DFT results

r2SCAN+rVV10 run on tetragonal Al2AsP (No. 115) finished: heat of formation = -0.66 eV/atom
r2SCAN meta-GGA run on cubic NaTl (No. 227) finished: mean atomic volume = 26.1 Å3/atom [lab value: volume = 26.19 Å³/atom (diffraction)]
derived from AMSET without the carriers' screening of phonons (r2SCAN's bands fitted to HSE06's, with spin-orbit coupling), and from the phonons' Boltzmann equation (r2SCAN+rVV10) run on tetragonal CdZn4Se5 (No. 82), temperature: 300 finished: peak n-type ZT at 900 K with the lattice thermal conductivity scaled from 300 K = 0.175
r2SCAN meta-GGA run on D022 NbAl3 finished: total magnetic moment per atom = 0.00 Bohr magnetons per atom
r2SCAN with independent particles and HSE06's gap run on trigonal MgZn4Te5 (No. 156), gap: HSE06, wavelength: 589, thickness: 500 finished: spread of the absorption onset energy E_onset between polarisations = 0.10 eV, linear absorption coefficient at a wavelength of 589 nm = 0.00 per μm, maximum theoretical power conversion efficiency (PCE) of a solar absorber layer 500 nm thick = 16.4 %, high-frequency dielectric constant ε_∞ in the independent-particle approximation = 6.83
Boltzmann equation in r2SCAN+U run on Na2Ni3O5 (P-1) (remark: without scattering by spins) finished: lattice thermal conductivity anisotropy κ_max/κ_min at 300 K (r2SCAN+U, BTE) = 1.63, lowest directional κ_L at 300 K (r2SCAN+U, phonon BTE) = 7.20 W/(m·K), average lattice thermal conductivity at 300 K from the Boltzmann transport equation with r2SCAN+U = 9.40 W/(m·K)
r2SCAN meta-GGA run on monoclinic Ag2CO3 (No. 11) finished: crystal density = 6.10 g/cm^3, energy above the lowest-energy combination of other phases = -56 meV per atom, cohesive energy E_c = 4.48 eV/atom [lab value: density = 6.077 g/cm³ (given as specific gravity)]
HSEsol run on LaGaTe2 (Cmcm) finished: total magnetic moment per atom = 0.00 Bohr magnetons per atom
r2SCAN with the gap of HSE06, with independent particles run on monoclinic CuMgInTe3 (No. 8) finished: extinction coefficient k of the film at 248 nm = 1.82, film refractive index at 248 nm = 2.61
r2SCAN+rVV10 run on Sc2TeI2 (R-3m) finished: B_0 = 27 GPa
Boltzmann equation in r2SCAN run on Er3B5O12 (Pmna) finished: r2SCAN BTE coherent share of κ_lat at 300 K = 9.50 %, average relative linewidth ⟨Γ/ω⟩ at 300 K from the r2SCAN phonon Boltzmann equation = 1.07 %, Tr(κ_L)/3 at 300 K from DFT (r2SCAN) and the Boltzmann transport equation = 7.73 W/(m·K), direction-averaged κ_L (r2SCAN, 300 K, 20 nm grains) = 2.55 W/(m·K)
r2SCAN meta-GGA run on tetragonal LaScHg (No. 129) finished: mean atomic volume = 28.5 Å3/atom
r2SCAN with independent particles and HSE06's gap, at long wavelengths run on thortveitite-type In2Si2O7 finished: independent-particle birefringence Δn in the long-wavelength limit = 0.064, n(0) (IPA) = 1.74
Boltzmann equation in the hybrid HSE06 run on inverse spinel Zn2SnO4 (Imma) finished: HSE06 BTE fraction of phonon thermal conductivity arising from intermode tunneling at 300 K = 3.54 %, ratio of κ_L along the most conductive direction to that along the least conductive at 300 K (Boltzmann transport, HSE06) = 1.33, min. principal κ_L (300 K, BTE, HSE06) = 10.83 W/(m·K), mean frequency-normalised phonon linewidth at 300 K from HSE06 Boltzmann transport = 2.26 %, directionally averaged HSE06 κ_L at 300 K = 12.1 W/(m·K)
DFT (PBEsol) run on orthorhombic Ti3Zn2Ga (No. 65) finished: mean atomic volume = 14.9 Å3/atom
Boltzmann equation in the hybrid HSE06 run on cubic Ge3P4 (No. 215) finished: HSE06 BTE fraction of phonon thermal conductivity arising from intermode tunneling at 300 K = 0.54 %, ratio of κ_L along the most conductive direction to that along the least conductive at 300 K (Boltzmann transport, HSE06) = 1.00, min. principal κ_L (300 K, BTE, HSE06) = 24.71 W/(m·K), mean frequency-normalised phonon linewidth at 300 K from HSE06 Boltzmann transport = 0.28 %, direction-averaged lattice thermal conductivity κ_lat at 300 K from the HSE06 phonon BTE = 24.71 W/(m·K), HSE06 mean lattice thermal conductivity κ_lat at 300 K including boundary scattering in 20 nm grains = 5.27 W/(m·K)
r2SCAN meta-GGA run on Ti4SiC2 (Cmcm), (130) surface finished: work function φ = 4.15 eV
r2SCAN with independent particles and HSE06's gap run on orthorhombic Ba3BP3O12 (No. 73), gap: HSE06, wavelength: 589, thickness: 500 finished: spread of the absorption onset energy E_onset between polarisations = 0.46 eV, linear absorption coefficient at a wavelength of 589 nm = 0.00 per μm, maximum theoretical power conversion efficiency (PCE) of a solar absorber layer 500 nm thick = 0.0 %, high-frequency dielectric constant ε_∞ in the independent-particle approximation = 2.65, V-number = 74.4
r2SCAN+rVV10 run on tetragonal NaZn2GaTe4 (No. 121) finished: mean atomic volume = 30.7 Å3/atom
strained cells' levels (r2SCAN, without spin-orbit coupling) run on rhombohedral Al4C3 finished: deformation potential constant for holes = 3.8 eV
r2SCAN meta-GGA run on double perovskite Ba2HoNbO6, (100) face finished: surface formation energy = 1.11 J m⁻²
r2SCAN meta-GGA run on zinc-blende GeSi, (210) face finished: surface formation energy = 1.41 J m⁻²
HSE06 hybrid DFT run on CaW2O6 (Imma), no spin finished: crystal density = 7.22 g/cm^3
r2SCAN meta-GGA run on tetragonal Ti5Te4 (No. 87), non-spin-polarized finished: shear modulus μ = 33 GPa, modulus of elasticity = 85.5 GPa